Simulation summary

| Compound | Space group | System | Method | Remark | Theoretical minimum direct band gap [eV] | experiment |
|---|---|---|---|---|---|---|
| trigonal Si₃P₄ | No. 159 | - | HSE06@PBE | - | 1.418 | - |
| cubic ZnO | No. 216 | - | B3LYP | - | 2.365 | band gap = 3.27 eV (zinc blende) |
| ordered W₀.₅Mo₀.₅Te₂ | - | atomically thin sheet, in-plane strain: -0.8%, biaxial | HSE06@PBE | - | 1.587 | - |
| TiVO3 | R3c | -1% biaxial strain in the (10-10) plane | GGA-PBE | - | 0.547 | - |
| 3R-MoS2 | R3m | at 0.5 GPa | GW (G0W0 from PBE) | - | 2.310 | - |
| monoclinic Ta₂O₅ | No. 8 | +4.5% strain along [001], no Poisson relaxation | HSE06@PBE | - | 4.871 | unstrained Ta2O5 (Amm2): band gap = 4.0 eV (powder, diffuse reflectance) |
| anatase-type ZrO2 | I41/amd | - | DFT-LDA | - | 4.098 | ZrO2 (monoclinic, P21/c): smallest direct gap = 5.3 eV (electron energy loss spectroscopy) |
| Tl2SiF6 | Fm-3m | -3% biaxial strain in the (111) plane | HSE06@PBE | - | 5.984 | - |
| rhombohedral AgLaNCl | No. 160 | ε_biax = +1% in the (0001) plane | r2SCAN+D3(BJ) | - | 2.761 | - |
| Sb2CO5 | Imm2 | - | r2SCAN+D3(BJ) | - | 1.682 | - |
| Rh2O3 | R-3c | +1.5% biaxial strain in the (10-10) plane | WC | - | 0.819 | unstrained Rh2O3 (III, Pbca): band gap = 1.2 eV |
| monoclinic CaHg₂ZrS₄ | No. 7 | - | HSE | - | 1.712 | - |
| Cd2Mg6S5Se3 | P3m1 | +1.5% biaxial strain in the (0001) plane | PBE+D3(BJ) | - | 1.463 | - |
| RbGeBr3 | Pm-3m | at 2 GPa | PW91 | - | 0.265 | - |
| Sr2PH | P3m1 | - | rSCAN | - | 1.779 | - |
| In2GaAlO6 | R3 | +1.5% shear strain between [1-100] and [0001] | vdW-DF-cx | - | 1.898 | - |
| rhombohedral ordered Sc₀.₅Al₀.₅N | No. 166 | - | GW (G0W0 from PBE) | - | 3.865 | - |
| HgCl₂ | - | atomically thin sheet | r²SCAN | - | 3.071 | - |
| monoclinic NaOH | - | +3% strain along [010], no Poisson relaxation | GW (G0W0 from PBE) | - | 5.827 | - |
| orthorhombic SnO | No. 31 | uniaxially strained by -2% along [001] | PBEsol+D3(BJ) | - | 1.834 | unstrained SnO (P4/nmm): smallest direct gap = 2.5 eV |
| GaP | R-3m | - | LAK | - | 1.896 | GaP (phase not stated): smallest direct gap = 2.76 eV (first direct optical transition) |
| cubic ordered Al₀.₇₅Sc₀.₂₅N | No. 215 | - | AM05 | - | 3.639 | - |
| rhombohedral ordered Cd₀.₅Zn₀.₅Se | No. 160 | - | HSE06@PBE | - | 1.420 | Cd0.5Zn0.5Se (alloy, F-43m): band gap = 2.1 eV (experimental value quoted from Adachi's 2009 compilation) |
| SnGeSi2O8 | Immm | - | HSE06@PBE | - | 4.405 | - |
| α-MgCl₂ | No. 166 | +3% biaxial strain in (0001), no Poisson relaxation | MS2 | - | 6.029 | unstrained MgCl2 (R-3m): band gap = 7.5 eV (estimated from Cl K X-ray emission and absorption spectra) |
| trigonal InGa₂YN₄ | No. 156 | - | GGA-PBEsol | - | 0.776 | - |
| hexagonal ordered In₀.₅Ga₀.₅Te | No. 187 | - | GW (G0W0 from PBE) | doubtful: the step to a band edge, which was taken from another method's bands, may not hold here | 0.787 | - |
| moissanite-6H (SiC) | - | +3% strain along [0001], no Poisson relaxation | HSE | - | 4.098 | unstrained SiC (3C, F-43m): smallest direct gap = 6.0 eV (298 K) |
| cubic PbZrO3 | Pm-3m | - | PW91 | - | 2.448 | - |
| Ga6Se5S | - | sheet | HSE06@PBE | - | 2.949 | - |
| trigonal InGa₂P₃ | No. 156 | - | HSE06@PBE | - | 1.426 | - |
| hexagonal GeHfO₄ | No. 186 | - | HSE06@PBE | - | 6.268 | - |